HSE06 with spin-orbit coupling where it matters, at 300 K gives rhombohedral SrGa2N2 (R-3m) a hole density-of-states effective mass (HSE06) of 0.55 m_e.
r2SCAN meta-GGA gives tetragonal La3Ru2P2O4 (I4/mmm) a B0 of 80 GPa.
r2SCAN meta-GGA predicts that W2RhIr (Pmm2) has a calculated energy gap of 0.00 eV.
r2SCAN meta-GGA gives cubic LaY3O6 (Ia-3) a formation enthalpy of -3.80 eV per atom.
r²SCAN+rVV10 predicts that the (1-21) surface of Rb4Te3S3 (P1) has an E_surf of 0.32 J/m².
r²SCAN+rVV10 gives rhombohedral GeSe (R-3m) a B0 of 32 GPa. Experimentally, GeSe (Pnma) has a bulk modulus of 37.9 GPa.
Boltzmann transport with scattering in proportion to the density of states (r²SCAN's bands fitted to HSE06's, with spin-orbit coupling) gives pyrite-type MgO2 (temperature: 600, bands: hse06, doping: 21) a Seebeck coefficient α with DOS-proportional scattering at an n-type doping level of 10²¹ cm⁻³ and 600 K of -280 uV/K and a p-type Seebeck coefficient S (p = 10²¹ cm⁻³, T = 600 K, τ⁻¹ ∝ DOS) of 213 uV/K.
self-consistent phonons (a learned potential corrected by r²SCAN, on DFT's structure as the potential relaxed it when warm) predicts that rhombohedral KNbS2 (R3m) has a minimum T with no imaginary phonon modes (SCPH + r²SCAN-corrected MLIP) of 0.0 K, an anharmonicity measure σ^A at 300 K without zero-point motion (SCPH, r2SCAN-corrected potential) of 0.16, a SCPH static frequency of the lowest cell-doubling phonon at 300 K with an r2SCAN-corrected MLIP of 54 cm⁻¹, a static frequency of the lowest-lying zone-centre optic mode at 300 K by SCPH with an interatomic potential corrected to the r2SCAN level of 113 cm⁻¹, a lowest optical ω_static(Γ), if polar (SCPH, 300 K, r2SCAN-corrected MLP) of 113 cm⁻¹ and a SCPH lowest static phonon frequency of the superlattice at 300 K with an interatomic potential corrected to the r2SCAN level of 54 cm⁻¹.